{"compound": "Si2GeC", "space_group": "I2_12_12_1", "method": "PBEsol", "density [g/cm3]": 3.838, "mean distance to the closest neighbouring atom [angstrom]": 2.056, "lattice parameter a [angstrom]": 4.981, "lattice parameter b [angstrom]": 5.046, "cell parameter along the c axis [angstrom]": 9.694, "average distance between Si and its 4 nearest neighbours [angstrom]": 2.239}
{"compound": "AuIn2", "space_group": "Fm-3m", "system": "neutral Au interstitial, 24-atom cell, In-rich", "method": "optB88-vdW", "remark": "doubtful: it includes the strain energy of another functional's geometry", "formation energy [eV]": 1.46}
{"compound": "(001) rutile-type chromium(IV) oxide surface", "system": "5.8 Å film", "method": "MACE-MPA-0 (machine-learned potential)", "γ_surf [J/m2]": 1.25}
{"compound": "LaY4N5 (lanthanum yttrium nitride)", "space_group": "R-3m", "system": "(11-20) face, 7.0 Å film", "method": "PBE", "γ_surf [J/m2]": 1.66}
{"compound": "In2GaAlN4 (indium gallium aluminum nitride)", "space_group": "P3m1", "system": "(11-20) face, 5.1 Å film", "method": "HSE06@PBE", "E_vac − E_CBM [eV]": 4.45}
{"compound": "(110) t-lanthanum orthovanadate surface", "system": "5.3 Å film", "method": "LDA", "computed VBM–CBM gap [eV]": 3.21, "experimental value": "LaVO4 (P21/c): optical gap = 3.4 eV (roughly, from a Tauc plot that assumes an indirect gap, at room temperature, by diffuse reflectance, on a polycrystal)"}
{"compound": "alpha-NaFeO2-type SrHfN2", "method": "LDA", "computed minimum direct band gap [eV]": 0.700}
{"compound": "intermetallic Rh2CdSn", "space_group": "Fm-3m", "method": "PBEsol", "average DOS within approximately ±0.2 eV of the Fermi level [states/eV per atom]": 0.615, "average Fermi velocity [10⁵ m/s]": 3.794}
{"compound": "(111) L12 MnPt3 surface", "system": "6.8 Å film", "method": "LDA (VWN)", "computed VBM–CBM gap [eV]": 0.00}
{"compound": "WMoGe2Si2", "system": "(100) thin film, about 8 Å thick (on the ordered crystal's own axes), with Sn for the outermost Ge", "method": "PBE", "average DOS within approximately ±0.2 eV of the Fermi level [states/eV per atom]": 0.590}
{"compound": "TiOBr", "space_group": "Pmmn", "system": "sheet, 2 layers", "method": "rev-vdW-DF2", "average DOS within approximately ±0.2 eV of the Fermi level [states/eV per atom]": 0.520}
{"compound": "Sc2SnO5 (scandium tin oxide)", "system": "(001) thin film, about 10 Å thick (on the ordered crystal's own axes)", "method": "PBEsol", "computed VBM–CBM gap [eV]": 3.34}